Simulation summary

Crystal  Space group  System  Functional  Result  experiment
PtSSe  P-1  P-1 order with 62% unlike pairs  PBE+D3(BJ)  E_f -0.41 eV per atom  -
MnCo2Ga  #225  on the lattice of MnCo2Sb  revPBE  theoretical energy gap 0.00 eV  unstrained MnCo2Ga (L2_1 full Heusler, Fm-3m): band gap = 0 eV (metallic, no gap)